PBEsol gives CuPtSb (F-43m) (remark: without LO-TO splitting) a top zone-centre optical mode of 178 cm⁻¹. PBEsol predicts that tantalum molybdenum nitride (Ta2MoN3) (P-62c, hexagonal) (remark: without LO-TO splitting) has a top zone-centre optical mode of 677 cm⁻¹. rigid-ion Morse (force field) gives titanium orthosilicate (F-43m, cubic) (remark: without LO-TO splitting) a top zone-centre optical mode of 1057 cm⁻¹. PBEsol predicts that Cu2ZnPbS2Se2 (Fmm2) (remark: without LO-TO splitting) has a top zone-centre optical mode of 295 cm⁻¹. PBEsol gives CuAl2-type NiTa2 ((001) biaxial strain, ε∥ = +3%, ε⊥ = 0) (remark: without LO-TO splitting) a top zone-centre optical mode of 335 cm⁻¹. PET-OMAD-S (machine-learned potential) gives strontium tin selenide (SrSn4Se5) (Immm, orthorhombic) (ε = -3% along [010], all other strain components zero) (remark: without LO-TO splitting) a top zone-centre optical mode of 218 cm⁻¹. PET-MAD-S 1.6 (machine-learned potential) gives the Ir-Rh-Zn-Al compound IrRhZnAl (F-43m, cubic) (remark: without LO-TO splitting) a top zone-centre optical mode of 305 cm⁻¹. r2SCAN+D3(BJ) gives 2H-chromium disulfide (remark: without LO-TO splitting) a top zone-centre optical mode of 523 cm⁻¹. MACE-MPA-0 (machine-learned potential) gives the Co-Pt-Zn-Cd compound Co2Pt8ZnCd (I4/mmm, tetragonal) (under an applied pressure of 15 GPa) (remark: without LO-TO splitting) a top zone-centre optical mode of 244 cm⁻¹. MACE-MPA-0 (machine-learned potential) predicts that Rh2O3(II)-type gallium oxide (+1% [001] uniaxial strain) (remark: without LO-TO splitting) has a top zone-centre optical mode of 670 cm⁻¹. Experimentally, Ga2O3 (C2/m) has a highest zone-centre phonon of 767 cm⁻¹ (at room temperature, by Raman scattering, on a single crystal). PET-OMat-S (machine-learned potential) predicts that hafnium tungsten zirconium carbide (HfWZr2C4) (Pmmm, orthorhombic) (remark: without LO-TO splitting) has a top zone-centre optical mode of 667 cm⁻¹. rev-vdW-DF2 gives wurtzite indium arsenide (P63mc, hexagonal) (-1.6% [0001] uniaxial strain) (remark: without LO-TO splitting) a top zone-centre optical mode of 208 cm⁻¹. Experimentally, InAs (P63mc) has a highest zone-centre phonon of 217.2 cm⁻¹ (nanostructure, 78 K, Raman scattering).